DFT results

Task: estimate the GFN1-xTB (tight binding) result for SnSi3 [P-6m2].
Answer: volume 24.2 Å³/atom

Q: What does EAM (force field) give for Au3CuAg2 [C2/m, no. 12]?
A: The volume is 16.1 Å³/atom.

Q: What does DFT-LDA give for CoPt2Ni [P2/m, no. 10]?
A: The volume is 12.8 Å³/atom.

Q: What does r2SCAN meta-GGA give for Sr2NiCuSb2 [P-6m2, no. 187] (-2.4% biaxial strain in the (0001) plane)?
A: The volume is 24.9 Å³/atom.

Q: What does DFT-LDA give for GaAl2As2Sb [I-4m2, no. 119]?
A: The volume is 24.3 Å³/atom.

Task: estimate the PET-OMat-S (machine-learned potential) result for CaSc2Cu3 [P4/mmm].
Answer: volume 18.8 Å³/atom

Task: estimate the r2SCAN meta-GGA result for Cd2HgSeTe2 [C2, no. 5].
Answer: volume 29.7 Å³/atom

Task: estimate the optB88-vdW result for CdAlSbSe [R3m].
Answer: volume 30.0 Å³/atom

Task: estimate the r²SCAN-L result for Al3BPAsSb2 [Amm2, no. 38].
Answer: volume 22.8 Å³/atom

Task: estimate the r2SCAN meta-GGA result for SrLiBi [P63/mmc].
Answer: volume 29.6 Å³/atom

Q: What does HSE06 hybrid DFT give for ScYSe3 [P21/m, no. 11]?
A: The volume is 27.0 Å³/atom.

Task: estimate the r²SCAN+D3(BJ)-ATM result for In3GaSe2S2 [R3m, no. 160].
Answer: volume 26.9 Å³/atom

Q: What does SevenNet-0 (machine-learned potential) give for fergusonite LaNbO4 [C2/c, no. 15] (-1.6% uniaxial strain along [001])?
A: The volume is 14.5 Å³/atom.
In experiments on unstrained LaNbO4 (C2/c), the volume is 13.95 Å³/atom (diffraction).

Q: What does SevenNet-0 (machine-learned potential) give for Li3NbSe2Te2 [Cmm2, no. 35]?
A: The volume is 33.6 Å³/atom.

Task: estimate the PET-OMAD-S (machine-learned potential) result for Bi2ScAlO6 [R3, no. 146] (+0.75% biaxial strain in the (0001) plane).
Answer: volume 12.4 Å³/atom

Q: What does r2SCAN meta-GGA give for Li2MgIn [Fm-3m, no. 225]?
A: The volume is 18.6 Å³/atom.

Task: estimate the PET-OMat-S (machine-learned potential) result for ScW2B6 [P6/mmm].
Answer: volume 9.1 Å³/atom

Task: estimate the vdW-DF3-opt2 result for Ca2Ag2SeTeF2 [P4mm, no. 99].
Answer: volume 19.2 Å³/atom

Task: estimate the r2SCAN meta-GGA result for fluorite-type SrCl2 (+2.4% biaxial strain in the (111) plane).
Answer: volume 29.1 Å³/atom
Measurements on unstrained SrCl2 (Fm-3m) find a volume of 28.30 Å³/atom (diffraction).

Q: What does HSE06 hybrid DFT give for Cu2HgSiSeS2Te [Cm, no. 8] (-1.5% uniaxial strain along [100])?
A: The volume is 22.3 Å³/atom.

Task: estimate the DFT (PBEsol) result for CsK4H5 [C2/m] (-1.5% biaxial strain in the (001) plane).
Answer: volume 23.2 Å³/atom

Task: estimate the HSE06 hybrid DFT result for Rh [R-3m, no. 166].
Answer: volume 13.5 Å³/atom
Experimentally, Rh (Fm-3m) has a volume of 13.75 Å³/atom (diffraction).

Q: What does TM give for YZrZn2 [Fm-3m, no. 225]?
A: The volume is 19.9 Å³/atom.

Task: estimate the optB88-vdW result for Ni3SnN [Pm-3m, no. 221] (-3% biaxial strain in the (111) plane).
Answer: volume 11.9 Å³/atom

Q: What does r2SCAN meta-GGA give for YCu4Zn2 [I4/mmm, no. 139] (+0.75% biaxial strain in the (001) plane)?
A: The volume is 14.6 Å³/atom.

Task: estimate the OFR2 result for CaSnSeTe [Pmm2, no. 25].
Answer: volume 29.3 Å³/atom

Task: estimate the optPBE-vdW result for CsCl-type CoHf (remark: not the ground state).
Answer: volume 15.7 Å³/atom
Experiment gives it a volume of 15.84 Å³/atom (diffraction).

Q: What does SCAN+rVV10 give for Hf2TiSSe5 [Cm, no. 8] (at 6 GPa)?
A: The volume is 21.0 Å³/atom.

Q: What does WC give for Mg2ScSn [P4/mmm, no. 123] (+1.2% biaxial strain in the (001) plane)?
A: The volume is 21.9 Å³/atom.

Q: What does r2SCAN meta-GGA give for AgSnP [R3m, no. 160]?
A: The volume is 27.1 Å³/atom.

Task: estimate the DFT (PBEsol) result for Rh4As4Se3S [R3, no. 146].
Answer: volume 17.0 Å³/atom

Q: What does rev-vdW-DF2 give for Ag2HgSnS3Te [Cm, no. 8]?
A: The volume is 27.2 Å³/atom.